DFT results

| crystal | symmetry | case | method | remark | result | measured |
|---|---|---|---|---|---|---|
| ZrTi2MoSi8 | C222 | -2.4% uniaxial strain along [001] | DFT (PBE) | - | density of electronic states g(E) within roughly 0.4 eV on either side of the Fermi level 0.356 states/eV per atom; strain energy 8.969 meV per atom; axial stress under uniaxial loading (tensile positive) -7.974 GPa | - |
| ordered Sn0.25Si0.75O2 | P3m1 | - | DFT (PBEsol) | - | volume per atom 19.5 Å^3/atom | - |
| CuAl2-type Mo2B | - | - | DFT (PBEsol) | - | enthalpy of formation -0.36 eV per atom | formation enthalpy = -25.5 kcal/mol (298 K) |
| CaGaN | P4/nmm | +1.6% biaxial strain in the (001) plane, other dimensions held | PET-OMAD-S (machine-learned potential) | - | strain energy 4.314 meV per atom; mean in-plane normal stress in the tension-positive convention 2.660 GPa | - |
| wurtzite MgTe | - | - | DFT (PBEsol) | - | volume per atom 33.4 Å^3/atom | volume = 32.42 Å³/atom (diffraction) |
| Ni | - | - | DFT (PBEsol) | - | volume per atom 10.4 Å^3/atom | volume = 10.94 Å³/atom (293 K, diffraction) |
| zinc blende HfC | - | at 8 GPa | PW91 | - | calculated electronic band gap 0.26 eV | - |
| TaN | P63/mmc | - | DFT (PBEsol) | - | mass density 15.47 g/cm³; mean distance to the closest neighbouring atom 2.198 angstrom; cell length a 2.946 angstrom; lattice parameter c 5.568 angstrom; mean Ta-site bond distance (CN = 6) 2.198 angstrom | a = 3.048, c = 4.918 Å (diffraction); TaN (hexagonal, P-62m): density = 14.36 g/cm³ (theoretical density) |
| GeIn2Te4 | - | sheet, -1.5% biaxial strain in its plane | PET-MAD-S 1.6 (machine-learned potential) | - | strain energy 3.942 meV per atom; avg. in-plane σ2D (tension > 0) -1.940 N/m | - |
| Sb2SeTe2 | C2/m | - | HSE03 | - | calculated min. direct gap 0.199 eV | Sb2SeTe2 (R-3m): band gap = 0.34 eV (296 K, optical transmission) |
| InTe | P63/mmc | - | PBE+D3(BJ) | - | mass density 5.681 g/cm³; mean distance to the closest neighbouring atom 2.825 angstrom; cell length a 4.314 angstrom; lattice parameter c 17.59 angstrom; mean Te-site bond distance (CN = 3) 2.860 angstrom | InTe (I4/mcm): density = 6.29 g/cm³ (298 K) |
| InNaO | P4/mmm | - | MACE-MPA-0 (machine-learned potential) | - | Voigt–Reuss–Hill shear modulus 37.91 GPa; VRH-averaged elastic modulus E 94.33 GPa; elastic stiffness c11 86.00 GPa; elastic stiffness c12 39.69 GPa; elastic stiffness c13 22.77 GPa; elastic stiffness c33 251.1 GPa | - |
| ordered In0.6Ga0.4N | Cm | +0.75% uniaxial strain along [010] | PET-OMat-S (machine-learned potential) | - | volume per atom 14.3 Å^3/atom | - |
| BiAlO3 | P63/mmc | - | DFT (PBE) | - | volume per atom 13.2 Å^3/atom | - |
| GeSb2Se2Te2 | Imm2 | - | optB88-vdW | - | volume per atom 31.6 Å^3/atom | - |
| KScHf2O6 | Amm2 | at 10 GPa | r2SCAN meta-GGA | doubtful | CBM effective mass 2.70 m_0 | - |
| MnSeTe | P21/c | - | DFT (PBEsol) | - | magnetic moment per atom 0.31 μ_B/atom | - |
| ordered Sc0.6In0.4N | I4/mmm | +1% biaxial strain in the (001) plane | DFT (PBE) | - | (001) out-of-plane strain -0.795 % | - |
| InB5N6 | P-62m | - | DFT-LDA | doubtful: it includes the strain energy of another functional's geometry | enthalpy of formation -1.15 eV per atom | - |
| SiP | - | two-dimensional structure | r²SCAN+D3(BJ) | - | ionization energy 6.01 eV | - |
| MgRuP2 | R3m | - | PET-OMAD-S (machine-learned potential) | - | volume per atom 20.1 Å^3/atom | - |
| Cu3Mn2Sb4 | P63/mmc | - | DFT (PBE) | - | magnetic moment per atom 0.56 μ_B/atom | - |
| TiVO3 | R-3 | -1% biaxial strain in the (11-20) plane | DFT (PBE) | - | largest on-site spin moment 1.546 μB; strain energy 1.929 meV per atom; mean in-plane normal stress in the tension-positive convention -2.908 GPa | - |
| ordered AlAs0.5Sb0.5 | P-4m2 | - | WC | - | CBM effective mass 0.13 m_0 | - |